Calculated properties

Task: estimate the AM05 result for MoSi2-type Al₂Os.
Answer: V/N 13.7 Å³ per atom

Task: estimate the revPBE+D3 result for CsCl-type IrSc.
Answer: net magnetization 0.00 μB per atom

Task: estimate the HISS result for K₃B₆O₁₀Br (space group No. 160) (on the r2SCAN structure).
Answer: calculated E_gap 7.29 eV

When BaSrTi2O6 (alloy, Pm-3m) is measured, the smallest direct gap is 3.96 eV (film, optical transmittance).
Task: estimate the BEEF-vdW result for BaSrTi2O6 (space group Fm-3m).
Answer: calculated minimum direct energy gap 1.81 eV

As measured, LaBr3 (P63/m) has a volume of 30.98 Å³/atom (diffraction).
Task: estimate the vdW-DF-cx result for hexagonal lanthanum tribromide (space group No. 176).
Answer: V/N 30.2 Å³ per atom

Task: estimate the r2SCAN+D3 result for CuFeS₂ (copper iron disulfide) (space group No. 122) (remark: D3 may have made this false; without LO-TO splitting).
Answer: highest Γ-point phonon frequency 371 1/cm

In the lab, Gd3Ga5O12 (Ia-3d) shows a band gap of 5.7 eV (garnet, 298 K).
Q: What does HISS give for gadolinium gallium garnet (GGG) (on the r2SCAN structure)?
A: The calculated E_gap is 6.18 eV.

Measurements on SnMnPd2 (Fm-3m) find a volume of 16.25 Å³/atom (diffraction).
Task: estimate the PBE result for full-Heusler SnMnPd₂.
Answer: V/N 16.6 Å³ per atom

When NiY (Pnma) is measured, the volume is 20.34 Å³/atom (diffraction).
Task: estimate the rVV10 result for FeB-type NiY (space group No. 62).
Answer: V/N 20.4 Å³ per atom

When Be3Al2Si6O18 (P6/mcc) is measured, the refractive index is 1.58 (beryl, single crystal, natural gem) and the size of the birefringence is 0.006 (beryl, at 589 nm, uniaxial negative).
Q: What does PBE give for Be₃Al₂Si₆O₁₈ beryl (remark: of the electrons alone, at long wavelengths)?
A: The refractive index n is 1.59 and the linear birefringence is 0.00354.

Task: estimate the revPBE+D3 result for thenardite-type cadmium orthosilicate.
Answer: orientation-averaged shear modulus G 40.6 GPa, E_iso 109 GPa, isotropic Poisson ratio ν 0.343, elastic stiffness c11 176 GPa, elastic stiffness c12 61.0 GPa and elastic stiffness c13 124 GPa

When Pd3Fe (Pm-3m) is measured, the ordered moment is 3.1 μB (ordered, for Fe) and the ordered moment is 0.4 μB (for Pd, approximate value).
Q: What does RPBE give for L12 Pd₃Fe (space group No. 221)?
A: The Fe spin moment is 3.41 μ_B and the Pd spin moment is 0.35 μ_B.

As measured, Ti3GeC2 (P63/mmc) has a shear modulus of 135 GPa (300 K, resonant ultrasound spectroscopy), a Young's modulus of 347 GPa (polycrystal, 298 K, resonant ultrasound spectroscopy) and a Poisson's ratio of 0.19 (300 K, ultrasonic pulse echo).
Q: What does RPBE give for Ti3GeC2 (space group P63/mmc)?
A: The orientation-averaged shear modulus G is 123 GPa, the E_iso is 295 GPa, the isotropic Poisson ratio ν is 0.203, the elastic stiffness c11 is 338 GPa, the elastic stiffness c12 is 86.6 GPa and the elastic stiffness c13 is 83.2 GPa.

Q: What does rVV10 give for tetragonal strontium acetylide (space group No. 139)?
A: The calculated E_gap is 1.62 eV.

Experimentally, BaTe4O9 (phase not stated) has a static permittivity of 17.5 (ceramic, microwave frequency (GHz)).
Q: What does PBE+D3 give for BaTe₄O₉ (space group No. 15)?
A: The εs is 19.4.

In the lab, CaMoO4 (I41/a) shows a volume of 12.99 Å³/atom (298 K, diffraction).
Q: What does HSE06+D3 give for scheelite-type calcium molybdenum oxide (space group No. 88)?
A: The V/N is 12.6 Å³ per atom.